First-principles data

- V4C2SnGe (P-6m2): AM05 (remark: doubtful: the average over energy may be far from the value at the Fermi level itself, and can even change the other way) density of states within about 0.2 eV of the Fermi level 0.700 states/eV per atom
- CuAlSeTe (R3m): PET-OMat-S (machine-learned potential) bulk modulus 52 GPa
- Pb6HgSTe6 (R3m): PET-OMAD-S (machine-learned potential) lowest optical phonon at the zone centre (negative if imaginary) 18.87 cm⁻¹
- CoVO3F (Cmc21): PBE+U net magnetic moment 0.00 μB/atom
- HfGeO4 (Cmmm): rev-vdW-DF2 formation energy -2.72 eV/atom
- SrPdBr6 (R-3), under uniaxial strain of +2% in the [1-100] direction, other dimensions fixed: r²SCAN computed smallest direct gap 1.023 eV
- Sr4Cr2C (I41/amd): MS-PBEl (remark: not the ground state) net magnetic moment 1.59 μB/atom
- ordered SrZn2Ge0.5Si1.5 (P-4m2), (001) biaxial strain, ε∥ = +2%, ε⊥ = 0: r²SCAN density of states within about 0.2 eV of the Fermi level 0.211 states/eV per atom, energy relative to the unstrained cell 7.470 meV/atom, mean in-plane stress, positive in tension 2.946 GPa
- C4N5S3 (P-1): DFT-LDA volume 12.0 Å³/atom; vs experiment: volume = 14.26 Å³/atom (293 K, diffraction)
- WTiS2Se2 (P-6m2), +1.2% (0001) biaxial strain: r²SCAN+D3(BJ) energy relative to the unstrained cell 3.828 meV/atom, mean in-plane stress, positive in tension 2.647 GPa
- Fe2CoPd (I4/mmm): vdW-DF2 computed band gap 0.00 eV
- Y3Te2S2 (C2/m): DFT-LDA density of states within about 0.2 eV of the Fermi level 0.382 states/eV per atom
- Mg4ZnCdS6 (C2): GGA-PBEsol onset of strong absorption (10 per μm) 3.435 eV, reflectance at 589 nm 23.96 %, refractive index at 589 nm 2.918, extinction coefficient at 589 nm 0.023, refractive index at 193 nm 2.168, extinction coefficient at 193 nm 1.959
- C4H7BrINTe2 (Cc), uniaxial strain ε = +1% along [001]: GGA-PBEsol hole mass (harmonic mean over directions) 2.378 m_e, energy relative to the unstrained cell 0.063 meV/atom, uniaxial stress, positive in tension 0.118 GPa
- Ta3Nb2Fe (Cmmm), ferromagnetically ordered: GGA-PBEsol formation energy -0.01 eV/atom
- Co2Cu3Pt3 (Pm): EAM (force field) lowest optical phonon at the zone centre (negative if imaginary) 73.32 cm⁻¹